First-principles data

At the DFT (PBE) level, CrTiPb2O6 (No. 123) shows an enthalpy of formation of -1.9 eV per atom.
According to PET-OMat-S (machine-learned potential), Sn3PbGe4Si4 (Cm) has a volume per atom of 27 Å^3/atom.
At the PBE+D3(BJ) level, ReMoP2Cl2 (No. 187) (at 3 GPa) shows a ΔV/V0 of -4.090 %.
According to MACE-MPA-0 (machine-learned potential), AlMo (No. 166) has an enthalpy of formation of 0.0 eV per atom.
At the GLLB-SC level, TiSi2O6 (No. 21) (biaxial ε∥ = +2.4%, (100) plane) (remark: doubtful) shows a CBM effective mass of 4.13 m₀.
According to DFT (PBE), Nb3Hf2CN4 (No. 71) has a density of states within about 0.2 eV of the Fermi energy of 0.413 states/eV per atom.
According to PET-OMat-S (machine-learned potential), FeTeSe (No. 31) (biaxially strained by +2% in the (001) plane, cell otherwise fixed) has a total energy per atom referenced to zero strain of 12.48 meV atom⁻¹ and an average in-plane stress (σxx + σyy)/2 (tensile > 0) of 5.060 GPa.
According to DFT (PBE), BiAgO2 (No. 15) has a volume per atom of 16 Å^3/atom.
According to DFT (PBE), AlGa2PAs2 (No. 156) (under uniaxial strain of -1.2% in the [0001] direction) has a total energy per atom referenced to zero strain of 1.338 meV atom⁻¹ and a tension-positive uniaxial stress of -1.577 GPa.
At the DFT (PBEsol) level, HgCu2SiSe4 (No. 82) (at 2 GPa) shows a ΔV/V0 of -2.647 %.
At the DFT (PBEsol) level, Co2PtSnO4 (No. 12) (biaxial ε∥ = -0.8%, (001) plane) shows a distance from cobalt to the furthest atom in its first coordination sphere of 1.910 Å and a strain along the (001) plane normal of 0.788 %.
According to DFT (PBEsol), tetragonal TiSrO3 (No. 140) (remark: doubtful: it includes the strain energy of another functional's geometry) has an enthalpy of formation of -3.2 eV per atom. Experiment gives TiSrO3 (Pm-3m) a formation enthalpy of -398.9 kcal/mol.
At the DFT (PBEsol) level, rock-salt NaCl (No. 225) shows a volume per atom of 22 Å^3/atom. In experiments on it, the volume is 22.42 Å³/atom (295 K, diffraction).
At the PBE+D4 level, a 2D form of Ga4TeSSe2 (remark: doubtful) shows an ionization potential (IP) of 5.5 eV.
According to rVV10, WO3 (Pm-3m) (-0.75% biaxial strain in the (110) plane) has a total energy per atom referenced to zero strain of 2.516 meV atom⁻¹ and an average in-plane stress (σxx + σyy)/2 (tensile > 0) of -3.243 GPa.
At the PBE+D3(BJ) level, In2SSe2 (No. 156) (at 1.5 GPa) shows a unit-cell edge length a of 3.885 Å, a c of 9.026 Å, a density of 5.906 g/cm^3, an avg. NN distance rNN of 2.649 Å, a min. In–1NN distance of 2.538 Å and a distance from indium to the furthest atom in its first coordination sphere of 2.913 Å.
According to MACE-MPA-0 (machine-learned potential), TaSrO3 (No. 221) (using the BaTaO3 cell parameters) has a compression modulus of 138 GPa.
According to HSEsol, CrMoS4 (No. 187) has a calculated direct band gap of 1.092 eV.
According to r2SCAN+D4, Mg2C (Fm-3m) (-3.6% uniaxial strain along [001], other dimensions held) has a calculated direct band gap of 2.167 eV.
At the GW (G0W0 from PBE) level, AlAs (P63mc) (on the lattice of AlP) shows a calculated direct band gap of 2.996 eV. When unstrained AlAs (zincblende, F-43m) is measured, the smallest direct gap is 3.14 eV (300 K, transmission).
At the DFT (PBEsol) level, NiAsO3 (No. 161) (remark: not the ground state) shows a net magnetic moment μ of 0.3 μB/atom.
At the WC level, PbGe3 (P-4m2) shows a volume per atom of 27 Å^3/atom.
According to PBE+D3(BJ), Mo2NbTaS8 (No. 44) (biaxial ε∥ = +2%, (010) plane) has a unit-cell edge length a of 3.288 Å, a b-axis lattice constant of 23.84 Å, a c of 5.703 Å, a density of 5.364 g/cm^3, an avg. NN distance rNN of 2.444 Å and a min. Ta–1NN distance of 2.451 Å.
At the r2SCAN meta-GGA level, Al5P4As (I-4) shows a direction-averaged hole mass mh (harmonic mean) of 0.348 m₀.
According to GFN1-xTB (tight binding), PdNi3Si4 (Pm) (+3% biaxial strain in the (001) plane, other dimensions held) (remark: doubtful: it relaxed to a cell whose proportions differ from the given one's by over 8%) has a total energy per atom referenced to zero strain of 17.04 meV atom⁻¹ and an average in-plane stress (σxx + σyy)/2 (tensile > 0) of 5.591 GPa.
According to DFT-LDA, HAlO2 (No. 36) (biaxial ε∥ = +0.8%, (010) plane) has a CBM effective mass of 0.42 m₀.
At the DFT-LDA level, NbN (No. 189) shows a density of states within about 0.2 eV of the Fermi energy of 0.143 states/eV per atom and a relative energy E_rel vs. the WC-type polymorph of 11.97 meV atom⁻¹.
According to r2SCAN+rVV10, Al2GaInN4 (No. 156) has a calculated direct band gap of 1.519 eV.
At the DFT (PBE) level, Cr2Ti2ZrN5 (No. 160) (under uniaxial strain of +2% in the [0001] direction) shows a density of states within about 0.2 eV of the Fermi energy of 0.356 states/eV per atom, a spin polarization P close to the Fermi level of -21.96 %, a maximum spin magnetic moment on a single atom of 2.379 Bohr magnetons, a total energy per atom referenced to zero strain of 3.495 meV atom⁻¹ and a tension-positive uniaxial stress of 5.992 GPa.
According to DFT (PBEsol), ordered Si2.5Ge0.5C2 (No. 8) (strained +4.5% in shear between [100] and [010]) has a density of states within about 0.2 eV of the Fermi energy of 0.113 states/eV per atom.
According to r2SCAN meta-GGA, ordered ZnS0.8Se0.2 (No. 119) (biaxial ε∥ = -1.2%, (001) plane) has a CBM effective mass of 0.18 m₀.
According to r2SCAN+rVV10, filled skutterudite Fe4SrSb12 has a net magnetic moment μ of 0.1 μB/atom.